GeAsSe in Pnna | HSE06+D3 | calculated band gap: 2.0 eV
CsCl-type LaIn | r²SCAN+rVV10 | formation energy: -0.6 eV per atom
SiSeS in P21/c | r²SCAN | bulk modulus: 11 GPa
PaNBr in R-3m | HSE | calculated band gap: 0.8 eV
LiAg7Cr8Hf8S32 in Fmm2, (110)-oriented surface | r²SCAN | ionization energy: 5.6 eV
Hg2SnSe4 in I-4 | r²SCAN+rVV10 | density: 7.04 g/cm³ | energy above competing phases: 12 meV/atom | cohesive energy: 2.55 eV/atom; vs experiment: density 7.03 g/cm³ (thiogallate (defect chalcopyrite))
Ti2CoNi in P4/mmm | GGA-PBEsol | calculated band gap: 0.0 eV
Ba2VN3 in Cmce, neutral vanadium monovacancy (v_V), V-rich | r²SCAN | formation energy: 7.2 eV
BiSc6Te5 in C2/m, (131)-oriented surface | r²SCAN+rVV10 | surface energy: 0.6 J/m²
yttrium gallium garnet (Y3Ga5O12), hydrogen at an interstitial site (H_i) | derived from HSE06, and from the study of a defect (r²SCAN, against HSE06's band edges) | formation energy of H⁺ at hydrogen's donor level: 2.31 eV
CuAs2O6 in C2/m | r²SCAN+U | density: 5.76 g/cm³ | energy above competing phases: -16 meV/atom
NaBiS2 in R-3m | HSE | calculated band gap: 2.1 eV; vs experiment: NaBiS2 (alloy, Fm-3m): band gap 1.4 eV (nanostructure, optical absorption)
Ba3Sb2O in Pbam, (120) surface | r²SCAN+rVV10 | semilocal ionisation energy: 3.28 eV | semilocal electron affinity: 2.62 eV
Ca2Pd3AuSi4 in P-4m2, (103)-oriented surface | r²SCAN | surface energy: 1.1 J/m²
Cs2TiGe3O9 in P63/m | r²SCAN | volume: 16 Å³ per atom; vs experiment: volume 15.46 Å³/atom (diffraction)
Ir3Ge in I4/mcm, (101) surface | r²SCAN (remark: on (101), next to Ir) | barrier to splitting adsorbed H2O in r2SCAN: 0.79 eV | barrier to splitting gaseous H2O in r2SCAN: 0.24 eV | energy of H2O's fragments side by side in r2SCAN: -0.43 eV | transition-state energy for splitting H2O in r2SCAN: 0.242 eV